First-principles data

## half-Heusler SnPtMn [F-43m]
RPBE results
lattice parameter a: 6.279 angstrom
measured: a = 6.264 Å (polycrystal)